First-principles data

Compound  Space group  System  Theory  Remark  Calculated smallest direct gap [eV]  measured
LiLuSTe  P3m1  -  DFT-HSE06  -  3.594  -
InAl2N3  P3m1  -2% axial strain in the [0001] direction  DFT-r2SCAN  -  1.767  -
cassiterite (SnO2)  -  (110) in-plane biaxial strain of +3.6%, no out-of-plane cell relaxation  DFT-HSE06  -  1.970  SnO2 (P42/mnm): band gap = 3.6 eV (n-type)
Ba2SiO4  Fddd  cell parameters taken from Sr2SiO4  PBE0+SOC  -  6.806  -
Cu2In2S3Te  C2  shear strain of +2.4% between the [100] and [010] directions  DFT-PBEsol  doubtful: the gap is so narrow that the bands may be crossed or inverted  0.073  -
SbNTe  P21/c  -  rVV10  -  0.793  -
TiSe2Br2  C2/m  cell parameters taken from ZrSe2Br2  rVV10  -  0.666  -
anatase HfO2  -  at a pressure of 3 GPa  GLLB-SC  -  7.844  HfO2 (monoclinic, P21/c) at ambient pressure: smallest direct gap = 5.61 eV (powder, 300 K, diffuse reflectance)
ZrSi2N4  R3m  -  DFT-r2SCAN  -  2.578  -
Mg3CdO4  Cmmm  -  DD-r²SCANH  -  5.503  -
Sc2Se2Te  R-3m  -  DFT-HSE06  -  2.336  -
LuCuO2  P63/mmc  (10-10) in-plane biaxial strain of -1.5%, no out-of-plane cell relaxation  DD-RSH-CAM  -  5.149  -